Simulation summary

CHGNet 0.3.0 (machine-learned potential) gives the Ta-Nb-Cr-Mo compound TaNb2Cr2Mo (Cmmm, No. 65) an average volume per atom of 15.8 Å³/atom.
r2SCAN+rVV10 gives L10 manganese aluminum (+1% uniaxial strain along [100]) an average volume per atom of 13.4 Å³/atom.
HSE06 hybrid DFT predicts that Zn4Cd2Te5Se (Cm) has an average volume per atom of 30.0 Å³/atom.
HSE06 hybrid DFT predicts that Ga2AsSb (Cm) has an average volume per atom of 25.8 Å³/atom.
r2SCAN meta-GGA gives wolframite-type scandium tantalate (P2/c, No. 13) (-2% uniaxial strain along [100]) an average volume per atom of 11.6 Å³/atom.
TM predicts that Al1 Cs1 S1 Se1 (Ama2, No. 40) (+0.5% uniaxial strain along [001]) has an average volume per atom of 34.9 Å³/atom.
SevenNet-0 (machine-learned potential) predicts that the silver tin gallium fluoride AgSnGaF6 (P312, No. 149) (-1% biaxial strain in the (11-20) plane) has an average volume per atom of 15.9 Å³/atom.
HSE06 hybrid DFT predicts that Ru2RhNiAl4 (Pmm2) (-2% uniaxial strain along [100]) has an average volume per atom of 12.7 Å³/atom.
DFT (PBEsol) predicts that SnZn3SSe3 (Pmm2) has an average volume per atom of 24.4 Å³/atom.
DFT (PBEsol) predicts that gudmundite (FeSbS) has an average volume per atom of 16.0 Å³/atom. In the lab, it shows a volume of 16.59 Å³/atom (diffraction).
r2SCAN meta-GGA predicts that NaLaVO4 (P4/nmm) (-0.75% uniaxial strain along [001]) (remark: not the ground state) has an average volume per atom of 12.8 Å³/atom.
HSEsol+SOC gives SrLa2SnO6 (R3) an average volume per atom of 15.3 Å³/atom.
DFT (PBEsol) predicts that indium(III) phosphate (I-4, No. 82) has an average volume per atom of 17.4 Å³/atom. Measurements on InPO4 (Cmcm) find a volume of 11.75 Å³/atom (diffraction).
AM05 predicts that quaternary Heusler MnCoNiSn (F-43m) has an average volume per atom of 13.0 Å³/atom.
PET-OMAD-S (machine-learned potential) gives MoSi2-type Au2Al (I4/mmm) an average volume per atom of 16.1 Å³/atom.
rVV10 gives Ge1 O2 Sn1 (P4mm, No. 99) (-3% biaxial strain in the (001) plane) an average volume per atom of 16.2 Å³/atom.
MACE-MPA-0 (machine-learned potential) predicts that the Zr-Cr compound Zr4Cr (R-3m, No. 166) has an average volume per atom of 20.8 Å³/atom.
DFT (PBEsol) predicts that Li2GeF6 (P-31m) has an average volume per atom of 9.8 Å³/atom. As measured, Li2GeF6 (P321) has a volume of 10.48 Å³/atom (diffraction).
WC gives Cs1 Ge1 Sb1 (P3m1, No. 156) an average volume per atom of 35.1 Å³/atom.
r2SCAN meta-GGA predicts that OsAlO4 (P21/c) (remark: doubtful) has an average volume per atom of 9.8 Å³/atom.
MACE-MPA-0 (machine-learned potential) predicts that the cesium barium tantalum oxide CsBa2TaO5 (Immm, No. 71) has an average volume per atom of 19.1 Å³/atom.
DFT (PBEsol) predicts that the magnesium zinc tin arsenide MgZn3Sn4As8 (P1, No. 1) has an average volume per atom of 25.6 Å³/atom.
HSE06 hybrid DFT gives Be4 O3 S1 (P-43m, No. 215) an average volume per atom of 8.5 Å³/atom.
BEEF-vdW predicts that the tantalum molybdenum silicide TaMoSi (P-62m, No. 189) has an average volume per atom of 15.4 Å³/atom.
r2SCAN+D3(BJ)-ATM gives Hf1 O8 Si2 Zr1 (I-4m2, No. 119) an average volume per atom of 10.8 Å³/atom.
DFT (PBEsol) predicts that CuAu-ordered copper indium sulfide (+0.5% biaxial strain in the (001) plane) has an average volume per atom of 20.8 Å³/atom. Measurements on unstrained CuInS2 (I-42d) find a volume of 21.04 Å³/atom (diffraction).
HSE12 predicts that Y2ZnGa (Amm2) has an average volume per atom of 23.8 Å³/atom.
DFT-LDA gives Cd2 Cl2 F4 In1 Tl1 (I4mm, No. 107) (at 1 GPa) an average volume per atom of 19.1 Å³/atom.
r2SCAN meta-GGA predicts that Mg2NiAl3 (P63/mmc) has an average volume per atom of 16.1 Å³/atom.
SevenNet-0 (machine-learned potential) predicts that Ca1 Ge1 Hf1 O5 (C2/c, No. 15) has an average volume per atom of 13.6 Å³/atom.
MACE-MPA-0 (machine-learned potential) gives the strontium cadmium silicide SrCd2Si2 (I4/mmm, No. 139) an average volume per atom of 22.8 Å³/atom.
HSE06 hybrid DFT gives lithium tantalate (Cmmm, No. 65) an average volume per atom of 12.8 Å³/atom. Experimentally, LiTaO3 (R3c) has a volume of 10.56 Å³/atom (diffraction).